Simulation summary

Li3Sr2I7 (C2/m)
functional: r²SCAN+rVV10
net magnetic moment μ: 0.00 μB per atom

Mo3B2 (P4/mbm)
functional: PBEsol with the coupling to phonons
Sommerfeld coefficient: 9.00 mJ/(mol K²)

LuNi2Ge2 (I4/mmm)
functional: r²SCAN
theoretical density: 9.43 g/cm3
energy relative to the most stable decomposition products: -31 meV per atom
cohesive energy: 4.93 eV atom⁻¹
density of states at the Fermi energy: 0.59 per eV per atom

ZrSb3 (Im-3m)
functional: r²SCAN+rVV10
calculated electronic band gap: 0.00 eV

MgNiAs (P4/nmm)
functional: phonons alone in r²SCAN, at 300 K
r2SCAN electron mean free path at 300 K: 4.7 nm

LuNi2In7 (I4/mmm)
functional: r²SCAN
⟨σ_abs⟩/V over the 700–1350 nm band for a small sphere in H₂O: 4.1 μm² per μm³
⟨σ_abs⟩/V over the 400–700 nm band for a small sphere in H₂O: 12.2 μm² per μm³

Na2PdP2S6 (C2/m)
functional: G0W0 from r²SCAN
calculated Eg,dir − Eg (G0W0, no excitonic effects): 0.30 eV

SrGeTeO6 (P312)
functional: r²SCAN, averaged at 300 K
avg. mh*: 8.011 m0

GeF3 (P-1)
functional: r²SCAN
compression modulus: 24 GPa

NaAg5Se (P4/nmm)
functional: r²SCAN+rVV10
maximum plasma frequency over all directions: 5.08 eV
largest minus smallest principal plasma frequency: 3.43 eV

LiCu2Sn (P63/mmc)
functional: r²SCAN
phonon contribution to the resistivity at T = 300 K along the best-conducting axis: 6.82 μΩ cm
resistivity anisotropy ρ_max/ρ_min: 1.13
phonon contribution to the resistivity at 77 K (Ziman formula, r2SCAN meta-GGA): 1.26 μΩ cm
r2SCAN phonon-limited TCR at 300 K: 0.361 % per K
electron transport lifetime τtr at 300 K (Drude model, r2SCAN): 17.5 fs
unscreened plasma frequency ωp from the r²SCAN functional: 6.15 eV

CsMo3Te3 (P63/m)
functional: r²SCAN+rVV10
mean atomic volume: 29.2 Å³ per atom

SeO2 (P42/mbc)
functional: r²SCAN
mean atomic volume: 15.2 Å³ per atom
experiment: volume = 14.75 Å³/atom (286 K, diffraction)

PbSnI4 (Pmm2)
functional: HSE06+D3
calculated electronic band gap: 1.70 eV

BaTi2P2O (P4/mmm)
functional: GGA-PBEsol
mean atomic volume: 18.2 Å³ per atom

BiTeO3F (P21)
functional: r²SCAN+D4
E_exf per unit area: 39.9 meV/Å^2

Lu2S2BrCl (Pmm2)
functional: HSE
calculated electronic band gap: 3.86 eV

LiReO4 (lithium perrhenate) (P-421m)
functional: r²SCAN
effective mass of electrons: 3.99 m0

Y2B3C2 (Cmmm)
functional: r²SCAN+rVV10
solar absorption efficiency of a flat surface: 53 %
localised surface plasmon Q factor (−ε1/ε2) for 633 nm light: 0.00
reflectivity at 633 nm: 37 %
visible light transmittance of a film 10 nm thick: 51 %
633 nm reflectivity contrast between light polarizations: 18 points
principal plasma energy ratio ħω_p,mid/ħω_p,max: 0.83

Ca2InN (Cmcm)
functional: anisotropic Eliashberg theory in PBEsol
Tc obtained by solving the anisotropic Eliashberg equations: 2.6 K
experiment: superconducting temperature = 0.6 K (from the heat capacity's jump, on a polycrystal)

CsAu2Zn (R-3m)
functional: r²SCAN, for the best-conducting or the mean polarisation
Epl of the lowest plasmon mode (best-conducting or average polarization): 6.38 eV

BeCrO4 (beryllium chromate) (I-4)
functional: r²SCAN
enthalpy of formation: -2.11 eV atom⁻¹

Y6Se5 (C2/m)
functional: r²SCAN
enthalpy of formation: -1.82 eV atom⁻¹

LiNbWO6 (P-421m)
functional: r²SCAN
mean atomic volume: 11.3 Å³ per atom
experiment: volume = 11.29 Å³/atom (diffraction)